Simulation summary

Task: estimate the r2SCAN meta-GGA result for ordered Sn0.5Si0.5SSe (space group #5).
Answer: B0 20 GPa

Q: What does DFT (PBEsol) give for Ba2PI (space group #166)?
A: The C13 is 20.00 GPa, the C33 is 41.35 GPa, the C44 is 17.92 GPa, the ν_VRH is 0.273, the aggregate compressional wave velocity VP is 3.251 km s⁻¹ and the shear sound speed (polycrystalline) is 1.815 km s⁻¹.

Q: What does PET-OMAD-S (machine-learned potential) give for In2BPSb2 (space group #119)?
A: The lowest Γ-point phonon frequency excluding acoustic modes (imaginary reported as negative) is 50.79 1/cm.

In the lab, LaGaO3 (Pnma) shows a static permittivity of 27 (by microwave measurement, on a polycrystal).
Task: estimate the DFT (PBEsol) result for rhombohedral lanthanum gallate (space group #167).
Answer: total (electronic + ionic) dielectric constant 34

Task: estimate the r2SCAN meta-GGA result for ordered Cs0.5Li0.5I (space group #129) (+3% uniaxial strain along [001], other dimensions held) (remark: without LO-TO splitting).
Answer: top zone-centre optical mode 305 1/cm

Q: What does HISS give for Zr2CuAs4 (space group #115) (-0.75% biaxial strain in the (001) plane)?
A: The theoretical band gap Eg is 0.0 eV.

Task: estimate the r2SCAN meta-GGA result for CaAu2P (space group #8).
Answer: mean atomic volume 22 A^3/atom

Task: estimate the r2SCAN meta-GGA result for ordered BaSe0.2S0.6Te0.2 (space group #8).
Answer: mean atomic volume 36 A^3/atom

Q: What does DFT (PBEsol) give for inverse spinel Cd2SnO4 (space group Imma)?
A: The enthalpy of formation is -1.4 eV/atom.

Task: estimate the PBEsol+D3(BJ)+SOC result for Ga2AlP3 (space group I-4m2) (+1% biaxial strain in the (001) plane).
Answer: theoretical band gap Eg 1.4 eV

Q: What does PET-MAD-S 1.6+D3(BJ) (machine-learned potential) give for NaAg2TiF7 (space group #8)?
A: The mean atomic volume is 13 A^3/atom.

Q: What does PBEsol+SOC give for Ba2CaAl (space group #123) (on the lattice of Sr2CaAl)?
A: The DOS within ~0.2 eV of EF is 0.885 states/eV per atom.

Q: What does SevenNet-l3i5 (machine-learned potential) give for K2RbScI6 (space group #146)?
A: The B0 is 7 GPa.

Q: What does r²SCAN+rVV10 give for HfTeH2 (space group #166) (remark: without LO-TO splitting)?
A: The top zone-centre optical mode is 1290 1/cm.

Q: What does r2SCAN meta-GGA give for AgSbS (space group #12) (at 3 GPa)?
A: The lowest Γ-point phonon frequency excluding acoustic modes (imaginary reported as negative) is 32.04 1/cm.

Task: estimate the r2SCAN meta-GGA result for Tl3BiTe4 (space group #139).
Answer: lowest Γ-point phonon frequency excluding acoustic modes (imaginary reported as negative) 13.37 1/cm

Q: What does DFT (PBEsol) give for YAgP (space group #187)?
A: The mean atomic volume is 19 A^3/atom.

Task: estimate the DFT (PBEsol) result for ordered GeS0.5Se1.5 (space group #8).
Answer: theoretical band gap Eg 1.1 eV

Task: estimate the PET-OMAD-S (machine-learned potential) result for TiV2CN2 (space group P-3m1).
Answer: enthalpy of formation -1.2 eV/atom

Task: estimate the vdW-DF-cx result for omega-phase titanium (-2.4% uniaxial strain along [1-100]).
Answer: average vF 2.253 10⁵ m/s

Q: What does r2SCAN meta-GGA give for SnGe2 (space group #164) (+1% biaxial strain in the (0001) plane, other dimensions held)?
A: The mean NN distance is 2.524 angstrom, the shortest Ge–neighbor distance in the first coordination shell is 2.468 angstrom and the maximum distance from Ge to its first-shell neighbors is 2.635 angstrom.

Q: What does MN12-SX give for inverse spinel MgGa2O4 (space group Imma)?
A: The theoretical band gap Eg is 4.8 eV.

Q: What does DFT (PBEsol) give for SnZrSi2O7 (space group #5) (on the lattice of SnZrGe2O7) (remark: without LO-TO splitting)?
A: The top zone-centre optical mode is 923 1/cm.

Task: estimate the HSE06 hybrid DFT result for LaNiGe3 (space group #107) (remark: without LO-TO splitting).
Answer: top zone-centre optical mode 245 1/cm

Q: What does RPA@r²SCAN give for TaRu3 (space group Pm-3m)?
A: The enthalpy of formation is -0.2 eV/atom.

Task: estimate the PET-OMAD-S (machine-learned potential) result for HfSn2PtS8 (space group #12) (+1.5% biaxial strain in the (100) plane).
Answer: energy difference ΔE with respect to the unstrained lattice 1.902 meV per atom and direction-averaged in-plane stress σip (positive for tension) 0.894 GPa

Task: estimate the evGW0@r²SCAN result for YAgSe2 (space group P-421m).
Answer: theoretical min. direct gap 1.946 eV

Q: What does PET-OMat-S (machine-learned potential) give for In2Au4PBi (space group #139)?
A: The mean atomic volume is 23 A^3/atom.

Q: What does r2SCAN meta-GGA give for NaRa2O6I (space group #225)?
A: The lowest Γ-point phonon frequency excluding acoustic modes (imaginary reported as negative) is 87.67 1/cm, the mean high-frequency relative permittivity is 3.402, the static refractive index n(0) averaged over directions is 1.845 and the birefringence Δn (ne − no) is 0.000.

In the lab, Nb3Rh (Pm-3n) shows a volume of 16.73 Å³/atom (diffraction).
Task: estimate the DFT (PBEsol) result for Nb3Rh (space group #225).
Answer: mean atomic volume 16 A^3/atom

Task: estimate the HSE06 hybrid DFT result for TiW2 (space group #227) (remark: doubtful: it includes the strain energy of another functional's geometry).
Answer: enthalpy of formation 0.1 eV/atom

Q: What does r2SCAN meta-GGA give for L12 zirconium trialuminide (space group #221) (at 6 GPa) (remark: without LO-TO splitting)?
A: The top zone-centre optical mode is 362 1/cm.